Simulation summary

Formula, Symmetry, System, experiment, Method, Remark, Result
Y5Mg4Au, P4/mmm, -, -, r2SCAN, -, Vzz(Au) -13.2 ×10²¹ V/m²; (Vxx − Vyy)/Vzz at the Au site 0.00; magnitude of CQ(Au) 175 MHz; highest zero-field quadrupole resonance frequency of the Au nuclei 87.5 MHz
orthorhombic AuGeSi, Amm2, 197Au Mössbauer spectroscopy, -, r2SCAN, -, Au Mössbauer ΔEQ 5.40 mm/s; Vzz(Au) 45.2 ×10²¹ V/m²; (Vxx − Vyy)/Vzz at the Au site 0.90
rhombohedral ordered BiSbTe₁.₅Se₁.₅, R3m, -, -, r2SCAN + SOC, "The undoped crystal's own electrons and holes change the coefficient by 10 μV/K or more up to 10¹⁹ per cm³ at 300 K, up to 10²⁰ at 600 K and up to 10²⁰ at 900 K, and the second set's often at heavier doping and lower temperature too. Those values hang on the gap, and on giving electrons and holes the same relaxation time. r2SCAN usually makes a gap too narrow. HSE06 gives these bands a gap of 0.06 eV", "Seebeck coefficient along a at zero doping and T = 300 K 6 uV/K; Seebeck coefficient along a at zero doping and T = 600 K 20 uV/K; Seebeck coefficient along a at zero doping and T = 900 K 4 uV/K; thermopower S (undoped, c direction, 300 K) 195 uV/K; thermopower S (undoped, c direction, 600 K) 237 uV/K; thermopower S (undoped, c direction, 900 K) 229 uV/K"
grumiplucite (Bi₂HgS₄), C2/m, conduction electrons, -, r2SCAN + SOC, "The undoped crystal's own electrons and holes change the coefficient by 10 μV/K or more up to 10¹⁸ per cm³ at 900 K, and the second set's often at heavier doping and lower temperature too. Those values hang on the gap, and on giving electrons and holes the same relaxation time. r2SCAN usually makes a gap too narrow. HSE06 gives these bands a gap of 1.35 eV", thermoelectric power at 300 K and a carrier density of 1e+21 cm⁻³ -1 uV/K
naquite (FeSi), -, -, -, r2SCAN + SOC, -, magnetic anisotropy constant K 0.47 MJ/m³; magnetocrystalline anisotropy energy 0.064 meV per magnetic atom
trigonal K₆HgO₂, P3̄1m, -, -, r2SCAN+rVV10, -, magnitude of CQ(Hg) 123 MHz; highest zero-field quadrupole resonance frequency of the Hg nuclei 61.3 MHz
hexagonal Nb₂AuGa₃, P6₃/mmc, 197Au Mössbauer spectroscopy, -, r2SCAN, -, Au Mössbauer ΔEQ 0.68 mm/s; Vzz(Au) 6.37 ×10²¹ V/m²; (Vxx − Vyy)/Vzz at the Au site 0.00
monoclinic Ba₆PdAs₂, C2/m, -, -, r2SCAN+rVV10, -, unscreened plasma frequency 0.71 eV; r.m.s. Fermi speed 1.88 ×10⁵ m/s; ρλ 201 ×10⁻¹⁶ Ω m²; lowest plasma frequency ωp 0.34 eV; maximum plasma frequency 0.85 eV; figure of merit ρλ along the optimal transport axis 132 ×10⁻¹⁶ Ω m²
monoclinic RbHgCl₃, C2/m, -, -, r2SCAN+rVV10, -, Vzz(Hg) -25.8 ×10²¹ V/m²; (Vxx − Vyy)/Vzz at the Hg site 0.98
orthorhombic FeNiPd₄, Cmmm, -, -, r2SCAN, -, width of the hyperbolic region 0.00 eV
tetragonal FeRh₃Ga₄, P4/mmm, -, -, r2SCAN, -, Neel temperature 354 K; Weiss temperature θW -185 K
cubic Ni₂Zn₃Ge, Fd3̄m, -, -, r2SCAN, -, position of the lowest plasmon resonance 15.94 eV
tetragonal FeIrAl₂, P4/mmm, -, -, r2SCAN, -, Vzz(Ir) 15.0 ×10²¹ V/m²; (Vxx − Vyy)/Vzz at the Ir site 0.00; magnitude of CQ(Ir) 296 MHz; highest zero-field quadrupole resonance frequency of the Ir nuclei 148 MHz
CoPt3, Imm2, -, -, r2SCAN, -, Vzz(Co) 0.50 ×10²¹ V/m²; (Vxx − Vyy)/Vzz at the Co site 0.32; magnitude of CQ(Co) 5.04 MHz; highest zero-field quadrupole resonance frequency of the Co nuclei 1.07 MHz
cubic Ca₄Ir₆O₁₉, I23, -, -, r2SCAN, -, magnitude of CQ(Ir) 239 MHz; highest zero-field quadrupole resonance frequency of the Ir nuclei 120 MHz
orthorhombic YPtGe, Pnma, -, -, r2SCAN, -, Vzz(Pt) 15.2 ×10²¹ V/m²; (Vxx − Vyy)/Vzz at the Pt site 0.29
cubic La₄Rh₆O₁₉, I23, -, -, HSE06, -, calculated band-gap energy 0.21 eV
rhombohedral CaBi₂Se₄, R3̄m, conduction electrons, -, r2SCAN + SOC, "The undoped crystal's own electrons and holes change the coefficient by 10 μV/K or more up to 10¹⁸ per cm³ at 600 K and up to 10¹⁹ at 900 K, and the second set's often at heavier doping and lower temperature too. Those values hang on the gap, and on giving electrons and holes the same relaxation time. r2SCAN usually makes a gap too narrow. HSE06 gives these bands a gap of 0.58 eV", maximum S²σ/τ at 300 K 2.2 ×10¹⁰ W/(m K² s); maximum S²σ/τ at 600 K 7.5 ×10¹⁰ W/(m K² s); maximum S²σ/τ at 900 K 14 ×10¹⁰ W/(m K² s)
rhombohedral Cd₃MnCl₈, R3̄m, -, -, r2SCAN + SOC, -, orbital contribution to the Mn magnetic moment with spins oriented along [0.49 1 −0.44] 0.004 μB; orbital contribution to the Mn magnetic moment with spins oriented along [1 0.01 0] 0.004 μB
triclinic Li₃AlMo₂O₆(AsO₄)₂, P1̄, at a temperature of 300 K, -, r2SCAN, -, heat-capacity-weighted anharmonic linewidth (% of frequency) 6.0
orthorhombic Fe₃Ni₂Ir, Cmmm, 193Ir Mössbauer spectroscopy, -, r2SCAN, -, Ir Mössbauer ΔEQ 1.00 mm/s; Vzz(Ir) 6.40 ×10²¹ V/m²; (Vxx − Vyy)/Vzz at the Ir site 0.24
monoclinic Mg₂ZnO₃, Cc, -, -, r2SCAN, -, rms displacement of Mg along the a axis at 298 K 0.078 Å; rms vibrational amplitude of Mg in the b direction at 298 K 0.077 Å; Mg c-axis RMS displacement at 298 K 0.077 Å; rms displacement of Zn along the a axis at 298 K 0.080 Å; rms vibrational amplitude of Zn in the b direction at 298 K 0.080 Å; Zn c-axis RMS displacement at 298 K 0.082 Å
triclinic Ge₇Si₂₅, P1, -, -, r2SCAN + SOC, "The undoped crystal's own electrons and holes change the coefficient by 10 μV/K or more up to 10¹⁸ per cm³ at 600 K and up to 10¹⁹ at 900 K, and the second set's often at heavier doping and lower temperature too. Those values hang on the gap, and on giving electrons and holes the same relaxation time. r2SCAN usually makes a gap too narrow. HSE06 gives these bands a gap of 1.03 eV", intrinsic Seebeck coefficient at 300 K with DOS scattering 667 uV/K
hexagonal Sr₂Zn₂Sb₂O, P6₃/mmc, valence-band holes, -, HSE06 + SOC, -, peak relaxation-time-normalized power factor at 900 K with S at least 100 μV K⁻¹ in absolute value 13 ×10¹⁰ W/(m K² s)
MgGeP₂ (001) [I4̄2d] deposited on SrO₂ (001) [I4/mmm], -, -, -, r2SCAN+rVV10, -, interface dipole Δ 1.51 eV
tetragonal Cs₂RbHgH₅, I4/mcm, -, -, r2SCAN, -, Vzz(Hg) -3.82 ×10²¹ V/m²; (Vxx − Vyy)/Vzz at the Hg site 0.00; magnitude of CQ(Hg) 35.8 MHz; highest zero-field quadrupole resonance frequency of the Hg nuclei 17.9 MHz
TbTe (100) [Fm3̄m] deposited on Pd₇Se₄ (010) [P2₁2₁2], -, -, -, r2SCAN+rVV10, -, work of separation per unit area 2.24 J/m²; Φ(TbTe) − Φ(Pd₇Se₄) -1.69 eV
rhombohedral Zr₂Mn₃Ga, R3̄m, -, -, r2SCAN, "With all its spins parallel, the crystal lies 55 meV per spin above this order in r2SCAN, which is far more than in the model. So its spins don't follow the model, and none of these values can be relied on", Weiss temperature θW 1930 K
hexagonal CaIn₂P₂, P6₃/mmc, conduction electrons, -, HSE06 + SOC, -, maximum S²σ/τ at 300 K 19 ×10¹⁰ W/(m K² s); maximum S²σ/τ at 600 K 56 ×10¹⁰ W/(m K² s); maximum S²σ/τ at 900 K 95 ×10¹⁰ W/(m K² s)
α-MnS, -, -, "Néel temperature = 154 K (α, bulk), Curie-Weiss temperature = -465 K", r2SCAN, -, Neel temperature 176 K; magnetic ordering temperature in the mean-field approximation 248 K; Weiss temperature θW -453 K; width of the magnon spectrum 31 meV; fastest spin-wave speed 14 km/s
Sr2ScAlSe5, Cmc21, electrons, -, r2SCAN + SOC, -, thermoelectric power at 300 K and a carrier density of 1e+21 cm⁻³ -18 uV/K
CsHg2InBr8, P-1, -, -, r2SCAN+rVV10, -, Vzz(Hg) 31.1 ×10²¹ V/m²; (Vxx − Vyy)/Vzz at the Hg site 0.67